First-principles data

mBEEF gives a neutral Te-site vacancy (next to 3 Bi) in Ge2Bi2STe4 [R3m, rhombohedral] (supercell size: 36 atoms) a calculated largest Eg near the Fermi energy of 0.358 eV and a calculated gap between the highest occupied and lowest unoccupied levels of 0.358 eV. HSE06+D3(BJ) predicts that a Mo dopant on a Ga site in GaS [R-3m, rhombohedral] (substituted fraction x = 1/14) (remark: doubtful) has a calculated largest Eg near the Fermi energy of 1.178 eV. In experiments on GaS (3-layer polytype, R-3m), the band gap is 2.55 eV (film, room-temperature photoluminescence). rev-vdW-DF2 predicts that Ta substituting for W in WOCl4 [I4] (1 in 5) (remark: doubtful: the moment doesn't fit the electron count, so bands are partly filled on this k-mesh) has a calculated largest Eg near the Fermi energy of 1.789 eV and a calculated gap between the highest occupied and lowest unoccupied levels of 0.000 eV. r²SCAN+rVV10 predicts that a neutral S-site vacancy (next to 2 Cd and 2 Pb) in PbCd5S3Se3 [Cm, monoclinic] (supercell size: 36 atoms) has a calculated largest Eg near the Fermi energy of 0.936 eV and a calculated gap between the highest occupied and lowest unoccupied levels of 0.936 eV. HSE06 gives a Sb dopant on a Se site (3-fold site) in Ga2Se3 [I41md, tetragonal] (substituted fraction x = 1/24) a calculated largest Eg near the Fermi energy of 1.638 eV and a calculated gap between the highest occupied and lowest unoccupied levels of 0.000 eV. In the lab, undoped Ga2Se3 (phase not stated) shows a band gap of 1.9 eV. PBEsol gives a Se dopant on a S site (site 4 of 7) in CdZn6S7 [R3m, rhombohedral] (substituted fraction x = 1/21) a calculated largest Eg near the Fermi energy of 1.571 eV and a calculated gap between the highest occupied and lowest unoccupied levels of 1.571 eV. MN15 gives Sr substituting for La (site 1 of 2) in La4MnOSe6 [P63mc] (1 in 8) a calculated largest Eg near the Fermi energy of 2.367 eV, a total spin magnetic moment of the cell of 9 μB and a max. atomic spin moment ms of 4.450 μB. DSH predicts that Ba2CuF6 [Cmce, orthorhombic] (remark: doubtful) has a calculated largest Eg near the Fermi energy of 9.621 eV.